Computed values

When the reaction Mo(CO)5* + H2 → Mo(CO)4(H2)* + CO on amorphous Si3N4 with 4.3 NH2 and 4.3 NH per nm², carrying the product of Mo(CO)6 → Mo(CO)5* + CO (1.16 nm² supercell) is calculated with HSE06-D3(BJ)//r2SCAN+rVV10 (remark: not checked against measurements; its edge-sharing tetrahedra may be unusually reactive; one patch of a glass that a learned potential made; the ligand could probably leave far faster unaided; the slab has a lower form), the energy barrier with respect to the adsorbed state is 1.37 eV and the saddle-point energy relative to the isolated reactants is 1.25 eV. When CrB-type niobium monoboride (No. 63) is calculated with rev-vdW-DF2, the cell volume per atom is 11.4 Å³ per atom. As measured, it has a volume of 11.39 Å³/atom (diffraction). When gaseous RuCl2Br2 (name: dibromodichlororuthenium) is calculated with binary-encounter-Bethe (BEB) theory on Hartree-Fock orbitals with an ωB97M-V threshold (remark: not checked against measurements; Hartree-Fock's electronic state may differ from DFT's), the Maxwellian EII rate coefficient at kT_e = 2 eV is 3.6e-16 m³/s, the Maxwellian EII rate coefficient at kT_e = 3 eV is 3.2e-15 m³/s, the Maxwellian EII rate coefficient at kT_e = 5 eV is 2.2e-14 m³/s and the Maxwellian EII rate coefficient at kT_e = 10 eV is 1.2e-13 m³/s. When the reaction O-H* + HfCl4 → O-HfCl3* + HCl at a full inhibitor layer of acetic acid (bound by AcOH + OH* → C2H3O2* + H2O; 3.9 per nm²), less one molecule per cell, on OH-terminated amorphous Ta$_{2}$O$_{5}$ (4.7 OH nm⁻²) (1.27 nm² supercell) is calculated with optB88-vdW//r2SCAN+rVV10 (remark: not checked against measurements; one patch of a glass that a learned potential made; other bonds change too; the slab has a lower form), the reaction energy with the products still adsorbed, referenced to the separated reactants is -1.89 eV and the reaction energy from the separated reactants to the separated products is -1.43 eV. When CH/Rh(211) (surface cell area 1.07 nm²) is calculated with optB88-vdW//rev-vdW-DF2, the ΔE$_{f}$ per adsorbate at 0.9 nm^-2 vs. CH$_{4}$(g) and H$_{2}$(g), mean is 0.65 eV, the ΔE$_{f}$ per adsorbate at 3.7 nm^-2 vs. CH$_{4}$(g) and H$_{2}$(g), mean is 0.65 eV, the ΔE$_{f}$ per adsorbate at 5.6 nm^-2 vs. CH$_{4}$(g) and H$_{2}$(g), mean is 0.67 eV, the ΔE$_{f}$ per adsorbate at 7.5 nm^-2 vs. CH$_{4}$(g) and H$_{2}$(g), mean is 0.77 eV, the ΔE$_{f}$ per adsorbate at 9.4 nm^-2 vs. CH$_{4}$(g) and H$_{2}$(g), mean is 0.91 eV and the ΔE$_{f}$ per adsorbate at 11.2 nm^-2 vs. CH$_{4}$(g) and H$_{2}$(g), mean is 1.03 eV. We ran RPBE at r2SCAN's lattice on the Mg$_{Si}$–H$_{i}$ pair in 4H-carborundum (No. 186) (polytype: 4H, charge: 0, symmetry: C1 (almost Cs)) and found that its length of the H–C bond at the defect center in a supercell of 96 lattice sites with single-k-point sampling is 1.099 angstrom. We ran r2SCAN+rVV10//rev-vdW-DF2 on CH$_{2}$CHCCH* → CH$_{2}$CHCC* + H* on Al/Rh-terminated RhAl(110) (remark: the same calculation in rev-vdW-DF2 missed its lab check) and found that its forward barrier E$_{a}$,fwd, referenced to the adsorbed reactant is 1.31 eV and its energy of the activated complex relative to the reactant in the gas phase is -1.37 eV. When the reaction Ni(CH2CHCH2)(Cp)* → Ni(CH2CHCH)(Cp)* + H* on Ni-terminated δ-Ni2Si(100) (axes b < a < c) is calculated with RPBE//rev-vdW-DF2 (remark: this method puts whole depositions too far uphill), the surface reaction energy ΔE, each adsorbate in its own cell is 0.23 eV. When a self-supporting film (orientation (001), thickness 3.13 nm) of MoSi$_{2}$ (moly disilicide) (No. 139) (slab of 24 atomic layers cleaved to leave Si 1.29 Å above the underlying Mo plane on each face) is calculated with DFT (r2SCAN) (remark: this method missed its lab check on elements' work functions), the WF is 4.60 eV. When the intermediate in the aqueous cleavage of the Sn-N bond of Sn(OH)3-NHSn(OH)3 (a cluster model of the oxidised surface of a nitride of Sn) by HCl (3 further explicit waters, etchant at 1 mol/L, its parts already together, a path on which the metal first binds the new group; at this point: with the bond whole and a new group other than water on the metal) is calculated with B3LYP-D4/C-PCM, the Sn–N(leaving group) distance is 2.241 angstrom, the Sn–Cl bond distance (new bond) is 2.452 angstrom and the angle between the newly formed bond and the leaving-group bond is 90 degrees. We ran ωB97X-D3(BJ) on gaseous MoCl5(NCO)⁻ (doublet, anion of: pentachloro(isocyanato)molybdenum) and found that its ZPE is 0.538 eV. We ran hybrid DFT (HSE06) on an O atom (bonded to 4 Al at 1.89 to 2.02 Å; 2.8 Å into the amorphous Al2O3 from the interface at the Si face (0001) of 4H-SiC) in a stack of heterostructure of Al$_{2}$O$_{3}$ on 4H-SiC with (0001) substrate orientation (remark: one small model of the interface) and found that its IAO partial charge on O in the ground state is -0.85 e. When wurtzite GaN with Zn on 12.5% of the cation sites and Si on 12.5% of the cation sites (stress-free, one quasi-random Ga36Zn6Si6N48 cell, single domain) is calculated with DFT (r2SCAN) (remark: not checked against measurements), the e33 piezoelectric coefficient is 0.66 C/m², the e31 piezoelectric coefficient is -0.40 C/m², the e15 piezoelectric coefficient is -0.27 C/m² and the e$_{31}$,f is -0.57 C/m². We ran DFT (LDA) on polar orthorhombic (Pca21) Hf0.5Zr0.5O2 with Ti on 3.12% of the cation sites (stress-free, one quasi-random Zr16Hf15TiO64 cell, single domain, axis 1 the long one and 3 along the polarization as counted from fluorite) (remark: not checked against measurements) and found that its elastic stiffness C$_{11}$ is 408 GPa, its elastic stiffness C$_{22}$ is 403 GPa, its elastic stiffness C$_{33}$ is 385 GPa, its elastic stiffness C$_{23}$ is 135 GPa, its elastic stiffness C$_{13}$ is 127 GPa and its elastic stiffness C$_{12}$ is 165 GPa. When the F-43m SiGe host with indium incorporated at 3.7% of the germanium lattice positions (8.7×10²⁰ cm⁻³) (ordered-alloy model without spin-orbit coupling, periodic arrangement of neutral dopant atoms, undoped bulk r2SCAN cell dimensions) is calculated with TASK on r2SCAN geometries (remark: not checked against measurements), the E$_{V}$ − E$_{F}$ (undoped host with the same number of holes in jellium) is 0.364 eV. When one Cs atom on ideal, vacancy-free freestanding monolayer graphene is calculated with HSE06+rVV10 on r2SCAN+rVV10 geometries (remark: not checked against measurements), the penetration barrier through the sheet from the landing site is 19.92 eV. When the gas-phase reaction WO2Br2 + NH3 → WO2Br(NH2) + HBr is calculated with ωB97M-V//PBE0-D3(BJ) (remark: not checked against measurements), the molar enthalpy of reaction, Δ_rH_m, at 298 K is 29.6 kJ mol⁻¹, the free energy change ΔG for the reaction at 298 K, 1 bar is 29 kJ mol⁻¹, the free energy change ΔG for the reaction at 500 K, 1 bar is 28 kJ mol⁻¹ and the free energy change ΔG for the reaction at 700 K, 1 bar is 26 kJ mol⁻¹. We ran LAK on r2SCAN geometries on an O atom (bonded to 2 Ga and 1 Zn; 3.20 Å from the defect) at interstitial H (charge -1; as a hydroxyl; nearest metals Ga at 2.5 Å, Ga at 2.6 Å, Ga at 2.6 Å, Ga at 2.7 Å and Ga at 2.8 Å) in amorphous Ga-Zn oxide (Ga:Zn = 5:1) (remark: such values missed their lab check; a learned potential made the glass; metals trap two of the electrons, and in HSE06 such forms are almost never as stable as charge +1) and found that its C_Q (e²qQ/h) of ¹⁷O is 4.85 MHz. We ran RPBE-D3//r2SCAN+rVV10 on BuOH adsorbed on Si0.5Ge0.5(100)-(2×1), with one H on each dimer atom (coverage 0.82 per nm², intact) (remark: not checked against measurements; one random arrangement of the alloy) and found that its E$_{ads}$ (negative for stable adsorption) is -0.38 eV. We ran ωB97M-V//ωB97X-D3(BJ) on the gas-phase dissociation ZrMe(OMe) → ZrMe + OCH3 (remark: not checked against measurements; a ground state's spin is unsure) and found that its bond dissociation energy (BDE) at 0 K is 4.87 eV. When S$_{O}$ in tetragonal lead(II) titanate (lattice site of multiplicity 1 and Wyckoff letter b, bonded to 1 Ti, bond lengths averaging 1.76 Å) is calculated with DD-RSH-CAM, the nearest-neighbour S–O distance, charge state +6 is 1.50 angstrom, the Δr(S) from the lattice site, q = +6 is 2.08 angstrom, the nearest-neighbour S–Ti distance, charge state 0 is 2.28 angstrom and the Δr(S) from the lattice site, q = 0 is 0.05 angstrom. When an O atom (bonded to 2 In, 1 Ga and 1 Zn at 1.87 to 2.37 Å) in amorphous oxide with a metal composition of In:Ga:Zn = 3:1:1 (undefected host, quenched structure no. 3) is calculated with DFT (r2SCAN) (remark: such values missed their lab check; a learned potential made the glass), the C_Q (e²qQ/h) of ¹⁷O is 3.93 MHz and the η (EFG) is 0.23. When AlCl adsorbed on the clean Cu(111) surface (undissociated, 1.14 molecules/nm²) is calculated with rev-vdW-DF2 (remark: the same calculation in r2SCAN+rVV10 missed its lab check), the E$_{ads}$ (negative for stable adsorption) is -2.14 eV. We ran DFT (r2SCAN) on hcp Ru(11-20) dosed at random with H to 7.5 atoms/nm² and then annealed (average of 2 samples, 80 Å² surface supercell) and found that its mean Ru-H bond length between added atoms and substrate is 1.87 angstrom.